Formula, Symmetry, Case, Theory, Remark, Result, expt.
Y3Sc4N7, Cm, -3% biaxial strain in the (001) plane, r2SCAN, -, mean biaxial stress (tension positive) -14.33 GPa, -
Y2O3, #191, -, PBE, -, mean atomic volume 18.7 Å³ per atom, Y2O3 (Ia-3): volume 14.87 Å³/atom (diffraction)
ZrGeO4, #4, -, PBE, -, average electron effective mass 0.53 m_e, -
MnZn5O6, P3m1, -, PBE, -, lattice parameter a 3.306 angstrom; lattice parameter c 16.00 angstrom; theoretical density 5.239 g/cm^3; average nearest-neighbour interatomic distance 2.010 angstrom; minimum first-shell distance around Mn 2.034 angstrom; maximum first-shell bond length around manganese 2.044 angstrom, -
Ta2Nb2CuAgAl10, I4/mmm, +3% biaxial strain in the (001) plane, PBE, "doubtful: the average over energy may be far from the value at the Fermi level itself, and can even change the other way", "near-Fermi-level density of states (DOS, window half-width ≈ 0.4 eV) 0.621 states/eV per atom", -
LaYO3, #156, -, r2SCAN, -, lowest q = 0 optical phonon frequency ν_opt (minus sign if imaginary) 119.7 cm⁻¹, -
Na3H6TaO7, #146, +2.4% biaxial strain in the (0001) plane, PBEsol, -, calculated Eg (direct) 4.312 eV, -
PtPdAu2, P2/m, -, PET-MAD-S 1.6 (machine-learned potential), without LO-TO splitting, maximum zone-center phonon frequency (no LO-TO splitting) 184 cm⁻¹, -
GeSi7, P-43m, -, PET-OMat-S (machine-learned potential), -, incompressibility 84 GPa, -
cubic CdSe, #216, -, r2SCAN, -, incompressibility 52 GPa, "CdSe (wurtzite, P63mc): bulk modulus 53 GPa"
1T-SnSe2, P-3m1, -2.25% uniaxial strain along [1-100], PBE+D3(BJ), without LO-TO splitting, maximum zone-center phonon frequency (no LO-TO splitting) 245 cm⁻¹, -
Mg2SnGeO6, #146, -, rigid-ion Morse (force field), without LO-TO splitting, maximum zone-center phonon frequency (no LO-TO splitting) 805 cm⁻¹, -
Hg7Se2Te5, #160, -, PET-OMat-S (machine-learned potential), -, single-crystal elastic constant C44 12.38 GPa; Voigt-Reuss-Hill Poisson ratio ν_VRH 0.317; polycrystalline longitudinal elastic wave velocity vl 2.671 km s⁻¹; aggregate shear-wave velocity VS 1.384 km s⁻¹; θD from elastic constants 140.8 K, -
In3Ag5Se4, Cm, -, MACE-MPA-0 (machine-learned potential), -, mean atomic volume 25.7 Å³ per atom, -
NaBiSn2O6, #99, at 4.5 GPa, MACE-MPA-0 (machine-learned potential), -, mean atomic volume 13.5 Å³ per atom, -
PtRhCo2, #166, -, PBEsol, -, net magnetic moment μ 1.16 μ_B/atom, -